Computed values

Measurements on MoNi4 (I4/m) find a volume of 11.66 Å³/atom (diffraction). With MACE-MPA-0 (machine-learned potential), we obtain for MoNi4 (R-3m) a volume per atom of 12.0 Å³ per atom.